DFT results

magnesium iron hydride Mg2FeH6 [Fm-3m] / PBEsol / formation energy from the elements -0.38 eV atom⁻¹ [experimental value: formation enthalpy = -232 kJ/mol (from the van 't Hoff equation)]
CdCs2I2Br2 [Ama2] / r²SCAN+rVV10 / formation energy from the elements -1.49 eV atom⁻¹
MgRh2Sn intermetallic [Fm-3m] / r2SCAN / formation energy from the elements -0.67 eV atom⁻¹
YSbOSe2 [C2/m] / r2SCAN / formation energy from the elements -1.83 eV atom⁻¹
KBF4 [F-43m] / PBE / formation energy from the elements -2.98 eV atom⁻¹ [experimental value: KBF4 (Pnma): formation enthalpy = -1887 kJ/mol (single crystal, 298 K, reaction calorimetry)]
cesium gold fluoride Cs4Au3F13 [C2] / PBEsol / formation energy from the elements -1.85 eV atom⁻¹
platinum tin telluride PtSnTe [Pmn21] / r²SCAN+rVV10 / formation energy from the elements -0.56 eV atom⁻¹
orthorhombic antiperovskite Ca3PN / r²SCANh / formation energy from the elements -1.24 eV atom⁻¹
lanthanum beryllium oxide La2Be2O5 [C2/c] / r2SCAN / formation energy from the elements -3.36 eV atom⁻¹
magnesium vanadium boride MgV2B6 [P6/mmm] / r2SCAN / formation energy from the elements -0.56 eV atom⁻¹
EuSi(PO4)2 [C2/m] / HSE06 / formation energy from the elements -2.69 eV atom⁻¹
sodium cobalt oxide Na2CoO3 [C2/m] / HSE06 / formation energy from the elements -1.27 eV atom⁻¹
Cr2Cs3Cl7F2 [Cm] / r²SCAN+U / formation energy from the elements -2.11 eV atom⁻¹
Ta2Os4PtAu intermetallic [I4/mmm] / PBE / formation energy from the elements -0.18 eV atom⁻¹
scandium gallium fluoride ScGaF6 [Imma], spin-unpolarized / r2SCAN / formation energy from the elements -3.56 eV atom⁻¹
Ag2BCl5 [P-1] / r2SCAN / formation energy from the elements -0.84 eV atom⁻¹
NiRbPO4 [Pna21] / r²SCAN+U / formation energy from the elements -2.19 eV atom⁻¹
iron telluride FeTe [I-4m2] / r²SCAN+rVV10 / formation energy from the elements 0.09 eV atom⁻¹
ordered Cd0.25Zn0.75Te [Cm] / HSE06 / formation energy from the elements -0.60 eV atom⁻¹
europium dysprosium copper sulfide EuDyCuS3 [Pnma] / r2SCAN / formation energy from the elements -1.95 eV atom⁻¹
KNb4O6 [P4/mmm] / r2SCAN / formation energy from the elements -2.48 eV atom⁻¹
MnUSiO [P4/nmm] / r²SCAN+rVV10 / formation energy from the elements -1.58 eV atom⁻¹
Co2SiSe4 [I-4] / r²SCAN+rVV10 / formation energy from the elements -0.36 eV atom⁻¹
Zr2NiGa3 intermetallic [P63/mmc] / r2SCAN / formation energy from the elements -0.61 eV atom⁻¹
Ti6Ca6GeF40 [P1] / r²SCAN+U / formation energy from the elements -3.77 eV atom⁻¹
AgRuF6 [P42/mcm] / r2SCAN / formation energy from the elements -1.84 eV atom⁻¹
Hf3TeSe2S3 [Cm] / r²SCAN+rVV10 / formation energy from the elements -1.57 eV atom⁻¹
MnSr2TeO6 [I4/m] / r²SCAN+U / formation energy from the elements -2.42 eV atom⁻¹
lithium strontium magnesium fluoride Li2SrMgF6 [R3] / HSE06 / formation energy from the elements -3.47 eV atom⁻¹
thulium palladium antimonide TmPd6Sb [Fm-3m] / r2SCAN / formation energy from the elements -0.66 eV atom⁻¹
rubidium ruthenium oxide RbRuO3 [R-3] / r2SCAN / formation energy from the elements -1.36 eV atom⁻¹
CrNaSi2O6 [C2/c] / r²SCAN+rVV10 / formation energy from the elements -2.82 eV atom⁻¹